Calculated properties

We ran GGA-PBE on the (11-20) surface of 15R-zinc(II) sulfide (5.8 Å thin film) and found that its conduction band minimum below the vacuum level is 3.56 eV. In experiments on ZnS (zincblende, F-43m), the electron affinity is 3.9 eV. When Zn3MgSe4 (Pm-3m) is calculated with PET-OMat-S (machine-learned potential), the Hill shear modulus is 36.87 GPa, the VRH Young's modulus is 94.56 GPa, the max. Γ phonon freq. (computed cell) is 221.2 cm-1, the Poisson's ratio (Hill) is 0.282, the polycrystalline longitudinal sound velocity is 4.651 km/s and the polycrystalline shear wave velocity is 2.561 km/s. When V_Mg^{0} in beta-anhydrous magnesium chloride (P-3m1) (72-atom supercell at +1% (0001) epitaxial strain) is calculated with DFT-LDA, the net magnetic moment of the simulation cell (spin only) is 1.995 μB and the max. atomic spin moment m_s is 0.270 μB. When GaInNAs (P3m1) is calculated with PET-OMat-S (machine-learned potential), the volume is 19.5 Å³ per atom. We ran DFT-LDA on the (100) surface of Ag2NaSbS4 (I-42m) (9.1 Å thin film) and found that its avg. NN distance r_NN is 2.398 Å, its slab thickness between the outermost nuclei is 8.913 Å and its minimum interatomic distance is 2.329 Å. When Ge_P (site 2 of 2) in Na3BP2 (P2_1/c) (1 out of 8) is calculated with GGA-PBE, the a-axis length is 7.067 Å, the b-axis length is 9.498 Å, the unit-cell parameter c is 8.958 Å, the mean nearest-neighbor distance d_NN of the dopant site is 1.952 Å and the relative change in volume per atom is 1.558 %. When ZnTl2I3Cl (P2_1) is calculated with AM05, the volume is 35.7 Å³ per atom. When LiSbS2 (C2/c) is calculated with GGA-PBEsol, the a-axis length is 7.588 Å, the b-axis length is 7.593 Å, the unit-cell parameter c is 6.650 Å, the volumetric mass density is 4.068 g/cm^3, the avg. NN distance r_NN is 2.628 Å and the β (conventional cell) is 124.7 degrees. When LiSbS2 (C2/c) is measured, a = 8.021, b = 7.924, c = 6.699 Å (293 K, powder X-ray diffraction, on the paper's own axes). When Ba_i^{0} in Ga4Cu3Ba (P4/mmm) (32-atom cell, μ_i = μ_i(pure element)) is calculated with PET-OMAD-S (machine-learned potential), the formation enthalpy is 0.67 eV. We ran GGA-PBE on the (010) surface of NiRb2Te2 (Immm) (8.2 Å thin film) and found that its avg. NN distance r_NN is 2.909 Å, its slab thickness between the outermost nuclei is 6.710 Å and its minimum interatomic distance is 2.557 Å. When Y_Ca (5-fold site) in BiAlCa4 (P4mm) (1 out of 16) is calculated with GGA-PBE, the a-axis length is 4.807 Å, the unit-cell parameter c is 8.518 Å, the average of the 5 shortest interatomic distances from the doping site is 3.371 Å and the relative change in volume per atom is -1.691 %. We ran GGA-PBEsol on Al2GaCu2 (P3m1) and found that its electronic DOS in a window of about ±0.2 eV centered on the Fermi energy is 0.317 states/eV per atom. When AlFeLa2O6 (R-3) is calculated with GGA-PBEsol, the a-axis length is 5.365 Å and the unit-cell parameter c is 13.00 Å. We ran GGA-PBE on the (111) surface of Mo (Im-3m) (8.2 Å film) and found that its γ_surf is 3.09 J/m². In experiments on Mo (bcc, Im-3m), the mean surface energy is 2.2 J/m². We ran GGA-PBEsol on Li2TeO4 (lithium tellurate) (Cmcm) and found that its volume is 11.9 Å³ per atom. In the lab, Li2TeO4 (P4122) shows a volume of 10.82 Å³/atom (diffraction). We ran PBE+D3(BJ) on Mo2W2S3Se5 (P3m1) and found that its a-axis length is 3.228 Å and its unit-cell parameter c is 24.96 Å. When Al4CuPt (Cmme) is calculated with GGA-PBE, the a-axis length is 5.220 Å, the b-axis length is 8.529 Å and the unit-cell parameter c is 8.540 Å. When the (010) surface of Ta2O5 (Cmmm) (13.0 Å film) is calculated with HSE06@PBE, the conduction band minimum below the vacuum level is 3.98 eV. Measurements on Ta2O5 (phase not stated) find an electron affinity of 3.2 eV. When the (001) surface of orthorhombic lanthanum scandium oxide (8.5 Å thin film) is calculated with PET-OMat-S+D3(BJ) (machine-learned potential), the γ_surf is 1.44 J/m². We ran DFT-LDA on the (110) surface of alpha-tungsten diphosphide (5.8 Å thin film) and found that its electron work function is 4.99 eV. We ran r2SCAN meta-GGA on Hg_Ga (site 1 of 2) in AlGa2N3 (P6_3mc) (1 out of 12) and found that its ΔE_sub is 5.56 eV. We ran DFT-LDA on Cu_i^{0} in CaCN2 (calcium carbodiimide) (R-3m) (32 atoms per supercell) and found that its calculated widest band gap in the vicinity of the Fermi level is 1.658 eV and its calculated occupied-unoccupied gap is 0.000 eV. We ran PW91 on the (111) surface of L12 In3Sc (7.7 Å thin film) and found that its electron work function is 3.79 eV. We ran HSE06@PBE on AlIn3B2N6 (P31m) and found that its calculated electronic band gap is 1.82 eV.